First-principles data

* tetragonal NbNa3Se4 in P-421c: r²SCAN+rVV10 mass per unit volume 3.92 g/cm3, energy relative to competing phases 17 meV per atom, cohesive energy per atom 3.76 eV per atom
* A15 triniobium germanide in Pm-3n: r2SCAN meta-GGA heat of formation -0.34 eV per atom
* trigonal FeSi16C15 in P3m1: r2SCAN meta-GGA theoretical energy gap 0.52 eV
* orthorhombic Cu6Mg6Ca in Immm: r2SCAN meta-GGA heat of formation -0.08 eV per atom
* hexagonal Tc3H in P63/mmc: DFT (PBEsol) mean atomic volume 11.0 Å³ per atom
* gallium monoarsenide (GaAs), (110) slab: r²SCAN+rVV10 VBM depth below vacuum 5.16 eV; vs expt.: ionisation energy 5.5 eV (zinc blende, single crystal, (110) face, cleaved in UHV)
* W7S30 in P1: HSE06+D3 heat of formation -0.47 eV per atom
* rhombohedral PdK6I4(01-12) surface in R-3c: r²SCAN+rVV10 E_surf 0.21 J/m²
* AcRhAsO in P4/nmm: DFT (PBEsol) theoretical energy gap 0.00 eV
* tetragonal Ru2ScSi2 in I4/mmm: r²SCAN+rVV10 bulk modulus K 179 GPa
* cubic GaPtLi2 in F-43m: r2SCAN meta-GGA mass per unit volume 8.51 g/cm3, energy relative to competing phases -46 meV per atom, cohesive energy per atom 3.61 eV per atom, N(EF) 0.33 per eV per atom
* monoclinic Al4In4Se3S5 in Cc: the study of doping limits (r²SCAN, against HSE06's band edges) lowest Fermi level attainable by p-type doping, referenced to the VBM 0.83 eV
* tetragonal Mg4Se3S in I-42m, neutral Mg vacancy defect, Mg-rich regime: r²SCAN+rVV10 E_form 5.94 eV
* LaNi7Pt56 in Fm-3m, (111) surface: RPBE Ead of H using RPBE -0.40 eV, adsorption energy of OH calculated with the RPBE functional -0.25 eV, RPBE adsorption energy of H relative to that of OH -0.15 eV
* rhombohedral AlGaLa2O6 in R-3: HSEsol theoretical energy gap 5.79 eV
* monoclinic zinc pyroarsenate (Zn2As2O7) in C2/c: r²SCAN, at 300 K with vibrations equilibrium volume at room temperature (r2SCAN + phonons) 12.36 Å³ per atom; vs expt.: volume 12.13 Å³/atom (240 K, diffraction)
* Sb2Te3 in Pnma: r²SCAN+rVV10 mass per unit volume 6.18 g/cm3, cohesive energy per atom 2.72 eV per atom; vs expt.: Sb2Te3 (R-3m): density 6.5 g/cm³ (300 K), cohesive energy 2.53 eV per atom (heats of formation)
* monoclinic Al2Sr3P4 in C2/c: r2SCAN meta-GGA theoretical energy gap 1.63 eV
* rhombohedral Al2SmNdO6 in R32: r2SCAN meta-GGA bulk modulus K 209 GPa
* tetragonal TiHf2Sr8Ge5O24 in I41/amd: r2SCAN meta-GGA bulk modulus K 189 GPa
* rhombohedral Y4O6F2 in R-3m: r2SCAN meta-GGA magnetic moment per atom 0.00 Bohr magnetons per atom
* La4GeN3 in P21/m, (101) surface: r2SCAN meta-GGA (remark: on (101), N next to La, H to N) adsorption energy ΔE_ads of NH3 dissociated into neighboring fragments, calculated with r2SCAN -0.99 eV
* Li2CoNiAl4 in P4/mmm: DFT (PBEsol) bulk modulus K 82 GPa
* monoclinic Cs5As3O10 in C2/c: r²SCAN+rVV10 mass per unit volume 4.39 g/cm3, energy relative to competing phases 11 meV per atom, cohesive energy per atom 4.14 eV per atom
* hexagonal GeSi(10-13) surface in P-6m2: r²SCAN+rVV10 E_surf 1.44 J/m²
* orthorhombic Ta3SiP3 in Imm2, ISPIN = 1: r2SCAN meta-GGA mass per unit volume 9.66 g/cm3, cohesive energy per atom 6.03 eV per atom, N(EF) 0.599 per eV per atom
* triclinic Bi3B4Br5 in P1: r²SCAN+rVV10 magnetic moment per atom 0.00 Bohr magnetons per atom
* B2 ZnCu(110) surface: r2SCAN meta-GGA E_surf 1.35 J/m²
* monoclinic CsSiTe2 in C2/m: r2SCAN meta-GGA heat of formation -0.64 eV per atom
* MgAl3GeN5 in Cmc21, B on Ge's site: r²SCAN, against HSE06's band edges acceptor energy level EA measured from the top of the valence band 0.93 eV, distance of the deepest charge transition level from the closer band edge 0.93 eV
* Sr2MgCrO6 in Fm-3m: r²SCAN+U heat of formation -2.60 eV per atom
* orthorhombic NiBaP in Cmce: r2SCAN meta-GGA mass per unit volume 5.59 g/cm3, energy relative to competing phases -103 meV per atom, cohesive energy per atom 4.37 eV per atom, N(EF) 0.03 per eV per atom